Within PBEsol, Al₄P₃As [Cm, No. 8] is found to have a bulk elastic modulus of 83 GPa.

Within PBE, scandium fluoride [R3̄c, No. 167] is found to have a static relative permittivity of 8.4.

AlB7N6As2 [Pm] was studied in PBE+D3(BJ), where its E_f equals -0.58 eV atom⁻¹.

SrCdP [P6̄m2, No. 187] was studied in PET-OMat-S (machine-learned potential), where its single-crystal elastic constant C11 equals 58.66 GPa, its single-crystal elastic constant C12 equals 58.74 GPa, its single-crystal elastic constant C13 equals 17.33 GPa, its single-crystal elastic constant C33 equals 65.85 GPa and its single-crystal elastic constant C44 equals 25.61 GPa.

In₂Ga₅P₂Sb₅ [Cm, No. 8] was studied in PET-OMAD-S (machine-learned potential), where its V/N equals 27.3 Å³/atom.

Within rSCAN, a sheet of MnPSe3 (remark: not the ground state) is found to have a magnetization M of 0.98 μB/atom.

Sr2GaTaO6 [Fm-3m] (+1% biaxial strain in the (110) plane) was studied in PET-OMat-S (machine-learned potential), where its strain energy equals 2.408 meV/atom and its average in-plane stress (tensile positive) equals 2.978 GPa.

Within PET-MAD-S 1.6 (machine-learned potential), CsCl-type cesium bromide (at 1.5 GPa) is found to have a V/N of 37.0 Å³/atom.

Sc₅In₂N₇ [I4/mmm, No. 139] (-0.75% uniaxial strain along [001]) was studied in PBE, where its V/N equals 12.0 Å³/atom.

Within LDA, MnBiTe₃ [C2/m, No. 12] (remark: doubtful) is found to have a D(E) averaged from about 0.2 eV below to about 0.2 eV above E_F of 0.267 states/eV per atom.

Within PBEsol, InGaN₂ [P3m1, No. 156] (+2.4% uniaxial strain along [0001]) is found to have a V/N of 13.6 Å³/atom.

SiGe₇ [P3m1, No. 156] (-3% uniaxial strain along [0001]) was studied in GFN1-xTB (tight binding), where its strain energy equals 7.809 meV/atom and its uniaxial stress (+ tensile, − compressive) equals -3.470 GPa.

β-NaFeO2-type zinc germanium nitride (+3% biaxial strain in the (001) plane) was studied in LDA, where its effective mass of electrons equals 0.17 m₀.

Within r2SCAN, a nanosheet of HfZrSiGeTe₈ (+2% uniaxial strain along a shortest lattice vector) is found to have an effective mass of electrons of 0.30 m₀.

Within r2SCAN, InAlO3 [R3m] (remark: doubtful) is found to have a m_h* (harmonic average over directions) of 1.545 m₀.

Pb₃HfTi₂O₉ [Cmmm, No. 65] (at 12 GPa) was studied in r2SCAN, where its a-axis lattice constant equals 5.547 angstrom, its unit cell dimension b equals 16.63 angstrom, its c-axis length equals 3.948 angstrom, its mass density equals 9.485 g/cc, its mean nearest-neighbour distance equals 2.066 angstrom and its smallest first-neighbour distance of oxygen equals 1.886 angstrom.

Li₄MoFe₃P₄ [Amm2, No. 38] was studied in r2SCAN (remark: doubtful: it includes the strain energy of another functional's geometry), where its E_f equals -0.57 eV atom⁻¹.

Within PBEsol, LuBiIn₂O₆ [P3̄m1, No. 164] is found to have a m_h* (harmonic average over directions) of 1.587 m₀.

Within MACE-MPA-0 (machine-learned potential), Ce₃InO [Pm3̄m, No. 221] is found to have a minimum optical phonon frequency ω_min at the Γ point (imaginary modes negative) of 77.13 cm^-1.

Within r2SCAN, Li₂MnNb₃O₈ [R3m, No. 160] is found to have a maximum spin magnetic moment on a single atom of 4.194 μ_B.

rutile SnO2 [P42/mnm] (-1.6% biaxial strain in the (001) plane) was studied in rigid-ion Morse (force field), where its minimum optical phonon frequency ω_min at the Γ point (imaginary modes negative) equals 153.8 cm^-1.

Experimentally, Cu (Fm-3m) has a volume of 11.83 Å³/atom (diffraction). Within LDA, fcc copper is found to have a V/N of 10.9 Å³/atom.

GaAl₂SbAs₂ [I4̄m2, No. 119] (at 4 GPa) was studied in HSE06@PBE, where its calculated E_g equals 1.74 eV.

InGa₂Al₂N₅ [R3m, No. 160] was studied in PBEsol, where its m_h* (harmonic average over directions) equals 0.608 m₀.